We ran PBEsol on CHfNbSi (R3m) and found that its volume is 14.5 Å³ per atom.
We ran MACE-MPA-0 (machine-learned potential) on HfS6Zr2 (P-3m1) (remark: without LO-TO splitting) and found that its top optical phonon is 328 cm⁻¹.
When Na2NbO6Ta (P4/mmm) (-3% uniaxial strain along [100]) is calculated with PBEsol (remark: doubtful), the mean electron mass is 0.39 electron masses.
When MoW (Cmmm) is calculated with PBE, the density is 14.55 g/cm³, the mean distance to the nearest neighbour is 2.748 Å, the lattice constant a is 3.169 Å, the lattice constant b is 4.490 Å, the lattice constant c is 4.489 Å and the mean distance from the Mo site to its 8 nearest neighbours is 2.748 Å.
We ran r2SCAN+D3(BJ) on AlSbO4 (C2221) (at 1.5 GPa) and found that its computed band gap is 3.17 eV.
We ran rev-vdW-DF2 on NTa (P-62m) (+1% biaxial strain in the (0001) plane) (remark: doubtful: the k-mesh, or the interpolation on it, may be too coarse) and found that its density of states within about 0.2 eV of the Fermi level is 0.095 states/eV per atom.
When GaMn3N (Pm-3m) is calculated with PBE (remark: without LO-TO splitting), the top optical phonon is 573 cm⁻¹.
We ran PBE on Ba2FeTaO6 (P4/mmm) (+2.4% uniaxial strain along [100]) (remark: not the ground state) and found that its net moment is 0.43 μB per atom.
When Ga3InSSe3 (P3m1) (at 6 GPa) is calculated with rev-vdW-DF2, the hole mass (harmonic mean over directions) is 0.182 m_e.
We ran PBEsol on CuLaO4Sr (Cmmm) (-2.4% biaxial strain in the (001) plane) (remark: doubtful) and found that its mean in-plane stress, positive in tension is -6.303 GPa.
When beta-BiI (+1% biaxial strain in the (100) plane) is calculated with rev-vdW-DF2, the energy relative to the unstrained cell is 0.757 meV/atom and the mean in-plane stress, positive in tension is 0.306 GPa.
When MoO8Ta3 (Immm) (at 20 GPa) is calculated with PBEsol, the density of states within about 0.4 eV of the Fermi level is 0.379 states/eV per atom and the spin polarisation near the Fermi level is -4.36 %.
When MgO2Pd (Pmna) is calculated with SevenNet-0 (machine-learned potential), the volume is 12.5 Å³ per atom.
When Gd4IrIn (F-43m) is calculated with PBE+U, the volume is 27.8 Å³ per atom.
When Al2SSe (P-6m2) (+2.25% biaxial strain in the (0001) plane) is calculated with MACE-MPA-0+D3(BJ) (machine-learned potential), the volume is 23.5 Å³ per atom.
When TeO3 (R-3c) (-4.5% biaxial strain in the (0001) plane, other dimensions held) is calculated with SevenNet-0 (machine-learned potential), the energy relative to the unstrained cell is 28.25 meV/atom and the mean in-plane stress, positive in tension is -9.705 GPa.
When AlO3V (R-3) is calculated with revPBE (remark: doubtful: the average over energy may be far from the value at the Fermi level itself, and can even change the other way), the density of states within about 0.2 eV of the Fermi level is 0.500 states/eV per atom.
When SeTeW (P63mc) (-1.5% biaxial strain in the (0001) plane) is calculated with optB88-vdW, the energy relative to the unstrained cell is 6.148 meV/atom and the mean in-plane stress, positive in tension is -2.828 GPa.
In the lab, PtSn4 (Ccce) shows a volume of 23.39 Å³/atom (diffraction). When PtSn4 (Ccce) is calculated with LDA, the volume is 22.9 Å³ per atom.
When Sn3Ge2SiN8 (Pm) is calculated with AM05, the volume is 14.2 Å³ per atom.
When Cs2O6SSeZn (R-3m) (+0.5% biaxial strain in the (0001) plane) is calculated with MACE-MPA-0 (machine-learned potential), the energy relative to the unstrained cell is 0.326 meV/atom and the mean in-plane stress, positive in tension is 0.570 GPa.
We ran PBEsol on In2N5Sc2Y (R3m) (-1% biaxial strain in the (0001) plane) and found that its strain normal to the (0001) plane is 0.573 %.
We ran PBE+D3(BJ) on In4S2SeTe (P3m1) and found that its volume is 28.7 Å³ per atom.
When Na2Se5Si2 (Cmcm) (-2.25% biaxial strain in the (100) plane, other dimensions held) is calculated with LDA, the computed band gap is 2.21 eV.
When Cl2CuLi (R-3m) is calculated with r2SCAN+D3(BJ), the hole mass (harmonic mean over directions) is 1.909 m_e.
We ran PET-MAD-S 1.6+D3(BJ) (machine-learned potential) on Ge3Ru4Si (R3) (-1% biaxial strain in the (0001) plane) and found that its volume is 13.7 Å³ per atom.
When WMoN2 (Pmm2) (-1% uniaxial strain along [001]) is calculated with PBE, the density of states within about 0.2 eV of the Fermi level is 0.529 states/eV per atom, the mean Fermi velocity is 5.392 10⁵ m/s, the energy relative to the unstrained cell is 1.710 meV/atom and the uniaxial stress, positive in tension is -5.258 GPa.
When HgS2Zn (P3m1) (-3.6% biaxial strain in the (0001) plane) is calculated with PBEsol, the lowest optical phonon at the zone centre (negative if imaginary) is 33.11 cm⁻¹.
We ran r2SCAN+rVV10 on Ga4SSe3 (Cm) (remark: doubtful) and found that its mean electron mass is 0.38 electron masses.
We ran HSE06 on 4H-Ge (started as P63/mmc) (remark: doubtful: the step to a band edge, which was taken from another method's bands, may not hold here) and found that its computed band gap is 0.00 eV.
When Cd2SSe (R-3m) is calculated with SevenNet-0 (machine-learned potential), the elastic constant C44 is 21.85 GPa, the Poisson's ratio (Hill average) is 0.344, the longitudinal speed of sound in a polycrystal is 3.928 km/s, the transverse speed of sound in a polycrystal is 1.918 km/s and the elastic Debye temperature is 227.9 K.
Measurements on O3PbTi (distorted CaTiO3 type, P4mm) find a formation enthalpy of -286.5 kcal/mol (298 K). When cubic O3PbTi is calculated with PBEsol, the energy of formation is -2.38 eV per atom.